First-principles data

At the PBE level, Al5 Cu2 Ni1 in Pmm2 (on the lattice of NiAg2Al5) shows a density of states N(E) averaged over approximately E_F ± 0.2 eV of 0.384 states/eV per atom.

According to PBEsol, Nb1 Si6 V2 in C222 (at 6 GPa) has a longest V bond length in the first coordination shell of 2.690 angstrom and a relative volume change of -3.010 %.

At the PBEsol level, TiWAl in P-6m2 (at 5 GPa) shows a density of states at the Fermi level of 0.442 states/eV per atom and an avg. Fermi velocity v_F of 5.152 10⁵ m/s.

According to optB88-vdW, Ag2 As1 Ba2 P1 in P-6m2 (remark: doubtful: it includes the strain energy of another functional's geometry) has an E_f of -0.83 eV/atom.

At the PBE level, As1 Ga1 In1 P1 in Cm shows a length of lattice vector a of 13.69 angstrom, a unit-cell parameter b of 4.126 angstrom, a c of 7.181 angstrom, a mass per unit volume of 4.826 g cm⁻³, an average nearest-neighbor distance ⟨d_NN⟩ of 2.472 angstrom and a conventional unit cell angle β of 99.81 deg.

At the RPBE level, TiSiO4 in C2 (remark: doubtful) shows an electron band mass of 6.06 m_e.

According to PBEsol, MgZn5O6 in C222 (+3% uniaxial strain along [001], other dimensions held) has a theoretical electronic band gap of 0.92 eV.

At the PBEsol level, Al10 Nb1 W1 in P312 (-3% uniaxial strain along [0001], other dimensions held) shows an average nearest-neighbor distance ⟨d_NN⟩ of 2.705 angstrom, a distance from tungsten to the closest atom in its first coordination shell of 2.693 angstrom and a longest W bond length in the first coordination shell of 2.841 angstrom.

At the LDA level, molybdenum mononitride in P6_3/mmc (+1% biaxial strain in the (0001) plane) shows a lowest Γ-point phonon frequency excluding acoustic modes (imaginary reported as negative) of 117.0 cm⁻¹.

At the PW91 level, a sheet of AuI shows a harmonic mean of the directional hole effective masses of 0.419 m_e and an average two-dimensional elastic modulus E_2D of 5.63 N/m.

According to PET-OMAD-S (machine-learned potential), Ga2 P2 Sr1 in P6_3/mmc (remark: without LO-TO splitting) has a maximum zone-center phonon frequency (no LO-TO splitting) of 309 cm⁻¹.

According to PET-OMAD-S (machine-learned potential), Li1 Sb2 in Pa-3 has an average volume per atom of 22.9 Å³/atom.

According to mBJ, Mn1 Ni1 O6 Ti2 in R3 (+3.38% shear strain between [11-20] and [0001]) has a theoretical electronic band gap of 1.68 eV.

At the PBE level, Br1 K1 O3 in R3m shows an electron band mass of 0.85 m_e.

At the rVV10 level, C3 Mo1 Si2 in P3m1 (+1.5% biaxial strain in the (0001) plane) shows an average volume per atom of 11.8 Å³/atom.

At the PET-OMat-S (machine-learned potential) level, Al6 Cu1 Ir1 in P-6m2 shows a C44 of 27.09 GPa.

According to rev-vdW-DF2, Br6 Fe1 Mn1 in R3 (+2.4% biaxial strain in the (0001) plane) has an out-of-plane strain normal to (0001) of -1.046 %.

At the PBEsol level, MgPb2S2Se in Imm2 (remark: doubtful) shows a harmonic mean of the directional hole effective masses of 0.347 m_e.

Experimentally, Ru (P63/mmc) at ambient pressure has a volume of 13.57 Å³/atom (diffraction). At the PBE level, hexagonal close-packed ruthenium metal (at 2.5 GPa) shows an average volume per atom of 13.6 Å³/atom.

At the HSE06@PBE level, Mg3 S5 Zn2 in Immm (-3% uniaxial strain along [010], other dimensions held) shows a theoretical electronic band gap of 2.24 eV.

Measurements on Pr2CuO4 (I4/mmm) at ambient pressure find a = 3.96, c = 12.236 Å (298 K, X-ray powder diffraction). At the PBE level, T′-praseodymium cuprate in I4/mmm (at 10 GPa) shows a length of lattice vector a of 3.904 angstrom, a c of 11.57 angstrom, a mass per unit volume of 7.707 g cm⁻³, an average nearest-neighbor distance ⟨d_NN⟩ of 2.152 angstrom, a distance from praseodymium to the closest atom in its first coordination shell of 2.303 angstrom and a longest Pr bond length in the first coordination shell of 2.570 angstrom.

According to PBEsol, 6H-silicon carbide has a structural energy difference relative to the R3m form of -0.26 meV per atom.

According to PBEsol, Ti3Sb in Pm-3n (-3% uniaxial strain along [110]) has a density of states N(E) averaged over approximately E_F ± 0.2 eV of 1.635 states/eV per atom.

According to PBEsol, P4 Sn3 in P6_3/m has an average volume per atom of 29.3 Å³/atom.

At the PBEsol level, a two-dimensional structure of Ga1 In3 S1 Se3 (-1.2% biaxial strain in its plane) (remark: doubtful) shows a CBM depth below vacuum of 4.32 eV.

When unstrained TiSi2 (Fddd) is measured, the volume is 14.14 Å³/atom (diffraction). At the MACE-MPA-0 (machine-learned potential) level, C54 TiSi2 in Fddd (+1.5% uniaxial strain along [100]) shows an average volume per atom of 14.1 Å³/atom.

At the PBEsol level, Ni3 Si8 V1 in Cmmm shows an E_f of -0.32 eV/atom.

According to PBEsol, CdNiFe4O8 in R3m (on the lattice of MgNiFe4O8) (remark: doubtful: the cells may be in different spin or electronic states, so their differences needn't come from the stated change) has a density of states N(E) averaged over approximately E_F ± 0.4 eV of 0.616 states/eV per atom, a spin polarisation near the Fermi level of -90.83 % and a largest on-site spin moment of 3.331 μB.

At the MACE-MPA-0 (machine-learned potential) level, Ag1 H2 Na1 O2 in Pm (remark: doubtful: it relaxed to a cell whose proportions differ from the given one's by over 8%) shows a lowest Γ-point phonon frequency excluding acoustic modes (imaginary reported as negative) of -121.7 cm⁻¹.

According to PET-OMat-S (machine-learned potential), As1 Mn2 Sb1 Zn2 in P4mm has a Voigt–Reuss–Hill shear modulus of 24.22 GPa, an E_VRH of 49.66 GPa, a C11 of 27.35 GPa, a C12 of 14.96 GPa, a C13 of 6.87 GPa and a C33 of 45.78 GPa.

According to HSE06, PbSc2ZrO6 in P21/c (on the lattice of CaSc2ZrO6) has a theoretical minimum direct band gap of 2.068 eV.

According to EAM (force field), Ag6 Mg1 in I4/mmm (+1% uniaxial strain along [100]) has an average volume per atom of 17.9 Å³/atom.